{"formula": "TlCaTiCl6", "sg": "C2/c", "xc": "HSE06", "computed minimum direct band gap [eV]": 2.65, "computed band gap with SOC [eV]": 2.61}
{"formula": "LiCaMnF6", "sg": "C2/c", "xc": "HSE06", "computed minimum direct band gap [eV]": 3.47}
{"formula": "Fr3Rb2IO6", "sg": "C2/m", "xc": "r2SCAN", "computed minimum direct band gap [eV]": 2.05, "computed band gap with SOC [eV]": 2.03, "computed minimum vertical band gap in the presence of SOC [eV]": 2.06}
{"formula": "Bi2Ge2O7", "sg": "C2/m", "xc": "r2SCAN", "computed minimum direct band gap [eV]": 2.43, "computed band gap with SOC [eV]": 2.06}
{"formula": "LiPb2BiSe4", "sg": "P2/m", "xc": "HSE06", "computed minimum direct band gap [eV]": 0.38, "computed band gap with SOC [eV]": 0.12, "computed minimum vertical band gap in the presence of SOC [eV]": 0.51}
{"formula": "BaNb2O4", "sg": "Pbcm", "xc": "GW (G0W0 from r2SCAN)", "computed minimum direct band gap [eV]": 1.46, "Z factor at the valence band edge": 0.75, "QP weight at the CBM": 0.79, "computed band gap with SOC [eV]": 1.38, "computed minimum vertical band gap in the presence of SOC [eV]": 1.46}
{"formula": "KTl2UI6", "sg": "R3", "xc": "HSE06", "computed minimum direct band gap [eV]": 3.04}
{"formula": "C16H18CuN4O12", "sg": "P-1", "xc": "HSE06", "computed minimum direct band gap [eV]": 3.32}
{"formula": "SrCuO2", "sg": "Cmcm", "observed": "optical gap = 1.42 eV (roughly, for light polarised along the Cu–O chains, at 300 K, by optical absorption and photoreflectance, on a single crystal)", "xc": "HSE06", "computed minimum direct band gap [eV]": 3.49}
{"formula": "PaPu2O8", "sg": "P1", "xc": "HSE06", "computed minimum direct band gap [eV]": 2.37}
{"formula": "Rb2Li3GaO4", "sg": "Ibam", "xc": "r2SCAN", "computed minimum direct band gap [eV]": 4.51}
{"formula": "ZnSiF6·6H2O", "sg": "R-3", "xc": "HSE06", "computed minimum direct band gap [eV]": 7.72, "computed band gap with SOC [eV]": 7.39}